Calculated properties

- BeCd2Zn2S5 in Imm2: PBEsol calculated Eg 1.72 eV
- CsCl-type MnNi, uniaxial ε_[111] = +4.5%, ε⊥ = 0: HISS calculated Eg 0.00 eV; vs experiment: unstrained MnNi (L1_0, P4/mmm): band gap = 0 eV (a metal, no gap)
- PtSnHfSe₆ in R3, under 1.5 GPa pressure: TASK calculated Eg 1.06 eV
- Hg3SSe2 in P3m1, -2.4% uniaxial strain along [11-20]: SCAN calculated Eg 0.00 eV
- ZnCd₂MgSe₄ in R3m: HSE03 calculated Eg 1.66 eV
- Y₃MgO in Pm-3m, constrained to the MgSc₃O lattice: TM calculated Eg 0.00 eV
- lutetium pyrosilicate in C2/m: HSE06 calculated Eg 6.55 eV; vs experiment: optical gap = 7.15 eV (10 K, exciton peak in synchrotron VUV luminescence excitation)
- WMo₅ in C2/m: PBEsol calculated Eg 0.00 eV
- BaSrCu3O5 in Amm2, -2% biaxial strain in the (001) plane: PBEsol calculated Eg 0.00 eV
- La2TiNbGe2 in P-4m2, +1% biaxial strain in the (001) plane: HSE06 calculated Eg 0.00 eV
- PtIr2Cu in P4/mmm: PBEsol+DMFT calculated Eg 0.00 eV
- InNiPtHf in F-43m: SOGGA calculated Eg 0.00 eV
- dehydroxylated pyrophyllite (Al₂Si₄O₁₁) in P-1, +1.5% equibiaxial strain in (001): DD-PBE0 calculated Eg 8.59 eV
- Pb₅SSe₃Te in I4mm: rVV10 calculated Eg 0.48 eV
- PbK₆GeSe₆ in Cm: PBEsol0 calculated Eg 2.53 eV
- L12 FePd3 in Pm-3m, +4.5% biaxial strain in the (110) plane: PBEsol calculated Eg 0.00 eV; vs experiment: unstrained FePd3 (Pm-3m): band gap = 0 eV (a metal, no gap)